First-principles data

[DFT-PBE] intermetallic MnInSn [P4/nmm]: maximum atomic magnetic moment μ_max = 3.36 μ_B, J_s = 0.00 T, absolute value of the spin polarization at E_F = 0.0 %, lowest energy among non-FM spin configurations, referenced to FM = -40 meV per magnetic atom
[DFT-PBE] barium gold fluoride BaAuF [P4/nmm]: calculated energy gap = 1.55 eV
[r²SCAN+rVV10] titanium iron phosphide TiFe3P [P4/nmm] (remark: the magnetic order is undecided): net spin moment = 1.53 Bohr magnetons per atom
[DFT-r2SCAN] intermetallic VCuAl [P6_3/mmc]: shear modulus = 79 GPa, Young modulus = 196 GPa
[r²SCAN+U] alpha-cesium molybdate [Pnma]: heat of formation = -2.21 eV atom⁻¹ [expt.: formation enthalpy = -1514.6 kJ/mol]
[DFT-r2SCAN] intermetallic HfCuAl [Cmcm]: atomic volume = 15.8 Å3/atom
[r²SCAN+U] inverse spinel VCo2O4 [Imma]: heat of formation = -1.80 eV atom⁻¹
[DFT-PBE] xenotime-type lutetium phosphate: heat of formation = -2.96 eV atom⁻¹ [expt.: formation enthalpy = -3.378 eV/atom (powder, 298.15 K, oxide-melt solution calorimetry)]